Simulation summary

When Co8Si3Ge in Pm-3m, #221 is calculated with DFT-PBEsol (remark: doubtful), the magnetic moment per atom is 0.13 μ_B/atom.

When Ni5V in P-62m, #189 is calculated with PET-OMat-S (machine-learned potential), the lowest optical phonon frequency at Γ (imaginary shown as negative) is 151.9 cm^-1.

When RuAgBi2O6 in R3 is calculated with SevenNet-l3i5 (machine-learned potential), the elastic stiffness c44 is 22.47 GPa, the ν_VRH is 0.378, the polycrystalline longitudinal sound velocity is 3.266 km s⁻¹, the v_t (polycrystal) is 1.445 km s⁻¹ and the Debye temperature from elastic wave velocities is 197.9 K.

We ran DFT (r2SCAN) on Al2Cu2Pd2TiTa in P-4m2, #115 and found that its electrical resistivity at 300 K is 34.4 μΩ-cm.

We ran DFT-PBEsol on Tl2GaZr in I4/mmm, #139 and found that its cell volume per atom is 21.3 Å³/atom.

We ran DFT (r2SCAN) on AlHg2CuSe4 in I-4, #82 (remark: without LO-TO splitting) and found that its highest-frequency Γ mode without LO–TO splitting is 351 cm^-1.

We ran hybrid DFT (HSE06) on Pd3Zr3TiHf2Mg3 in Cmm2, #35 and found that its calculated energy band gap is 0.00 eV.

In the lab, unstrained Cu2SrO2 (I41/amd) shows a = 5.48 Å (single crystal, X-ray diffraction) and a density of 5.51 g/cm³ (single crystal, direct density measurement). We ran DFT (r2SCAN) on Cu2SrO2 in I4_1/amd, #141 (ε_[001] = -2%, uniaxial) and found that its lattice constant a is 5.518 Å, its c-axis length is 9.599 Å, its ρ_calc is 5.608 g/cm3, its mean nearest-neighbor separation is 1.940 Å, its shortest Sr nearest-neighbour distance is 2.406 Å and its longest Sr–X distance (X = first-shell neighbor) is 2.759 Å.

When Zn3Hg2MgTe6 in P3m1, #156 (ε_[0001] = -1.2%, uniaxial) is calculated with DFT (r2SCAN), the lowest optical phonon frequency at Γ (imaginary shown as negative) is 16.44 cm^-1.

When CrB-type MoB ((010) in-plane biaxial strain of -0.5%) is calculated with DFT-PBEsol (remark: without LO-TO splitting), the highest-frequency Γ mode without LO–TO splitting is 718 cm^-1.

We ran hybrid DFT (HSE06) on Hf5Ga2C3 in R-3m (at 4 GPa) and found that its calculated energy band gap is 0.00 eV.

We ran HSE12 on AgCo3Mo2 in P-6m2, #187 and found that its electronic density of states near the Fermi level (within about 0.2 eV) is 0.422 states/eV per atom, its spin polarisation of the electronic states near the Fermi level is -5.90 % and its largest local spin magnetic moment μ_spin is 2.395 μB.

When Au5Y in P-62m, #189 is calculated with DFT (r2SCAN), the ρ_calc is 15.57 g/cm3, the mean nearest-neighbor separation is 2.960 Å, the lattice constant a is 5.134 Å, the c-axis length is 5.015 Å and the mean Y-site bond distance (CN = 12) is 3.003 Å.

When Sr2Fe2OS2Br2 in I4/mmm is calculated with DFT-PBEsol, the magnetic moment per atom is 0.84 μ_B/atom.

When Nb2TaZrN4 in P4mm, #99 is calculated with DFT-PBEsol, the electronic density of states near the Fermi level (within about 0.2 eV) is 0.425 states/eV per atom, the G_Hill is 151.7 GPa, the VRH Young's modulus is 392.9 GPa, the elastic stiffness c11 is 527.3 GPa, the elastic stiffness c12 is 282.3 GPa and the elastic stiffness c13 is 170.9 GPa.

We ran DFT (r2SCAN) on KSbS2 in C2/c, #15 (ε_[010] = +0.75%, uniaxial) (remark: without LO-TO splitting) and found that its highest-frequency Γ mode without LO–TO splitting is 335 cm^-1.

When IrCaNaH6 in F-43m, #216 is calculated with r²SCAN+SOC, the calculated energy band gap is 3.47 eV.

When Al5Ag4Ni in P4/mmm, #123 is calculated with DFT-PBEsol, the electronic density of states near the Fermi level (within about 0.2 eV) is 0.322 states/eV per atom.

When NiZrSi2 in P4/nmm, #129 is calculated with DFT (r2SCAN), the cell volume per atom is 15.2 Å³/atom.

We ran hybrid DFT (HSE06) on CdCu4Ca in F-43m, #216 and found that its electronic density of states near the Fermi level (within about 0.2 eV) is 0.425 states/eV per atom, its G_Hill is 31.04 GPa, its VRH Young's modulus is 81.94 GPa, its elastic stiffness c11 is 111.9 GPa, its elastic stiffness c12 is 57.77 GPa and its elastic stiffness c44 is 34.02 GPa.

We ran mBJ on β-AlAgO2 and found that its calculated direct gap E_g,dir is 2.457 eV.

We ran hybrid DFT (HSE06) on Cd4SSe3 in Pmn2_1, #31 (under 6 GPa) and found that its lowest optical phonon frequency at Γ (imaginary shown as negative) is 24.07 cm^-1.

Experimentally, unstrained V2O3 (R-3c) has a volume of 9.91 Å³/atom (diffraction). When rhombohedral V2O3 ((11-20) in-plane biaxial strain of +2%) is calculated with DFT (r2SCAN) (remark: doubtful), the cell volume per atom is 10.1 Å³/atom.

We ran ωB97X on CaOBr in C2/m and found that its calculated energy band gap is 9.81 eV.